According to PET-OMat-S (machine-learned potential), PdPt₅ (P-6m2, No. 187) has an atomic volume of 15.6 Å³/atom. According to HSE06@PBE, Hf3Zr3N4O6 (Cm) (+2% uniaxial strain along [010]) has a calculated energy band gap of 4.32 eV. According to PBE+D3(BJ), MgZnTe₂ (P-4m2, No. 115) (ε_biax = +2.4% in the (110) plane) has an electron effective mass of 0.12 mₑ. At the GGA-PBEsol level, huntite-type LaFe₃B₄O₁₂ (ε_biax = +0.75% in the (0001) plane) (remark: not the ground state) shows an atomic volume of 10.3 Å³/atom. When unstrained LaFe3B4O12 (R32) is measured, the volume is 10.09 Å³/atom (diffraction). According to PET-OMAD-S+D3(BJ) (machine-learned potential), Al₃Ga₃As₄Bi₂ (Cm, No. 8) has an isotropic shear modulus μ (Hill approximation) of 28.95 GPa, a Young's modulus (Voigt–Reuss–Hill average) of 74.84 GPa, an isotropic Poisson ratio (VRH) of 0.292, a longitudinal wave velocity of the polycrystalline aggregate of 4.172 km/s, a transverse elastic wave velocity in the polycrystal of 2.260 km/s and a Debye temperature from elastic wave velocities of 258.2 K. At the GGA-PBEsol level, HfNb₃Si₄ (Pm, No. 6) (+2.4% [100] uniaxial strain) shows a DOS near EF (about ±0.2 eV) of 0.525 states/eV per atom. At the vdW-DF-C09 level, Sr₂TiSnO₆ (Fm-3m, No. 225) (at a pressure of 1.5 GPa) shows a calculated smallest direct gap of 3.263 eV. At the GGA-PBEsol level, an atomically thin sheet of Ge₂SSe shows a heat of formation of -0.20 eV/atom.